DFT results

Compound & Space group & System & lab value & Functional & Theoretical electronic band gap [eV] \\
\hline
C2H10N2OSe3W & P21/c & - & - & GW (G₀W₀@r2SCAN) & 3.86 \\
Cu$_{4}$PbCaO$_{6}$ & P2$_{1}$/m & - & - & r2SCAN+rVV10 & 0.00 \\
CSe$_{2}$ & Pa-3 & at 0.5 GPa & - & HSE06 hybrid DFT & 3.06 \\
Cu$_{2}$AgAsSe$_{4}$ & P-42m & - & - & HSE12s & 0.00 \\
LaBiO4 & C2/c & +1% uniaxial strain along [010], other dimensions held & - & HSE06 hybrid DFT & 2.63 \\
Fe$_{2}$PdCo$_{5}$ & R3m & - & - & r2SCAN meta-GGA & 0.00 \\
L12 InNi$_{3}$ & - & +1.8% shear strain between [110] and [001] & unstrained InNi3 (P63/mmc): band gap = 0 eV (a metal, no gap) & HSE06 hybrid DFT & 0.00 \\
CoLiRbSe$_{2}$ & I-4m2 & on the lattice of RbLiCdSe2 & - & DFT (PBEsol) & 0.00 \\
CdBa$_{4}$O$_{5}$ & I4/m & - & - & B3LYP+SOC & 3.83 \\
CoFeBi2O8 & Cmmm & at 3 GPa & - & r2SCAN meta-GGA & 0.00 \\
SnSi4O9 & C2 & - & - & r2SCAN+rVV10 & 3.65 \\
Cu$_{2}$ZnMgN & P4/mmm & - & - & vdW-DF-cx & 0.00 \\
Al$_{3}$N$_{2}$As & Cmc2$_{1}$ & - & - & DFT (PBEsol) & 1.85 \\
CdHg$_{2}$Te$_{3}$ & P-3m1 & on the lattice of Hg2ZnTe3 & - & r2SCAN meta-GGA & 0.00 \\
MoZrTi$_{2}$S$_{8}$ & P2/m & -0.75% uniaxial strain along [100] & - & HSE06 hybrid DFT & 0.00 \\
LaMnAl6 & P4/mmm & no spin & - & DFT-LDA & 0.00 \\
HfAg$_{2}$S$_{2}$Se & C2/m & -1% uniaxial strain along [010] & - & mTASK & 1.87 \\
RbNCO & R3m & - & - & DD-RSH-CAM & 8.84 \\
ordered Cd$_{0.25}$Zn$_{0.75}$S$_{0.75}$Te$_{0.25}$ & R3m & - & - & HSEsol & 1.89 \\
TaSr$_{6}$O$_{8}$ & Fm-3m & - & - & revTPSS & 0.00 \\
IrRu$_{5}$ & Cmmm & on the lattice of Fe5Ir & - & vdW-DF & 0.00 \\
CO$_{2}$ & Pbcn & at 1.5 GPa & - & r2SCAN+rVV10 & 7.34 \\
Rb2Na3Br5 & C2/m & +1% uniaxial strain along [001] & - & B1WC & 5.12 \\
HgSnSeTe & I-4m2 & - & - & mBEEF & 0.00 \\